[r2SCAN] Rb₄SeTe (R3̄m, No. 166): average volume per atom = 47.8 Å³/atom
[PBEsol] Co₂Sn₃Pb (Fmm2, No. 42), at p = 4 GPa: average volume per atom = 17.7 Å³/atom
[PBEsol] Nb₂Mo₄IrPt (Pmmm, No. 47): average volume per atom = 15.7 Å³/atom
[MACE-MPA-0 (machine-learned potential)] Ag₃Zn₅ (Cmmm, No. 65) (remark: doubtful: it relaxed to a cell whose proportions differ from the given one's by over 8%): average volume per atom = 15.8 Å³/atom
[SevenNet-l3i5+D3(BJ) (machine-learned potential)] HgGaAlTe₂SSe (P1, No. 1): average volume per atom = 28.0 Å³/atom
[PBEsol] Ra₃CaO₄ (Cmmm, No. 65): average volume per atom = 20.5 Å³/atom
[r²SCAN+D3(BJ)] Hf₂Se₃Te (P3m1, No. 156), uniaxial strain ∥ [11̄00]: -2.25%: average volume per atom = 26.2 Å³/atom
[PET-OMAD-S (machine-learned potential)] SrSn4S5 (Immm): average volume per atom = 24.3 Å³/atom
[PBEsol] Fr₂ZnF₅ (P4/mmm, No. 123), uniaxial strain ∥ [110]: -1%: average volume per atom = 22.1 Å³/atom
[SevenNet-0 (machine-learned potential)] BaAuSi2Ge (I4mm): average volume per atom = 22.0 Å³/atom
[MACE-MPA-0 (machine-learned potential)] MgLa2SiO6 (I4/m), -2.4% biaxial strain in the (001) plane: average volume per atom = 11.0 Å³/atom
[PET-OMAD-S (machine-learned potential)] delafossite AgInO2 (R-3m), -0.8% biaxial strain in the (11-20) plane: average volume per atom = 14.6 Å³/atom; vs observed: unstrained AgInO2 (R-3m): volume 14.63 Å³/atom (diffraction)
[WC] BaIn₂ (Imma, No. 74), under biaxial strain of -1.5% in the (001) plane: average volume per atom = 31.0 Å³/atom
[rev-vdW-DF2] MoPt2-type WPt₂, at p = 4 GPa: average volume per atom = 15.1 Å³/atom
[PBEsol] K₂CaCdSb₂ (P4̄m2, No. 115), uniaxial strain ∥ [100]: +2.4%: average volume per atom = 34.0 Å³/atom
[SevenNet-l3i5 (machine-learned potential)] La₂Ni₃Sn (P6̄m2, No. 187): average volume per atom = 21.6 Å³/atom
[r2SCAN] ZrPtCoAl (F4̄3m, No. 216) (remark: not the ground state): average volume per atom = 15.7 Å³/atom
[PET-MAD-S 1.6 (machine-learned potential)] Hf₅ZrC (Cm, No. 8): average volume per atom = 20.4 Å³/atom
[PBEsol] NaInS (Cmcm): average volume per atom = 24.6 Å³/atom
[PET-OMat-S (machine-learned potential)] Ba₂Sr₂Ti₂Te₇Se (P1, No. 1): average volume per atom = 36.9 Å³/atom
[PBEsol] CaAl2Se4 (I-4): average volume per atom = 25.3 Å³/atom
[LDA] BaSrGaGe (Amm2, No. 38): average volume per atom = 30.0 Å³/atom
[r²SCAN+D3(BJ)] Cu₂MoBr₆ (R3̄, No. 148), under biaxial strain of +1.2% in the (0001) plane: average volume per atom = 26.1 Å³/atom
[SevenNet-l3i5 (machine-learned potential)] BaCaHg₂Al₂ (P3̄m1, No. 164): average volume per atom = 28.2 Å³/atom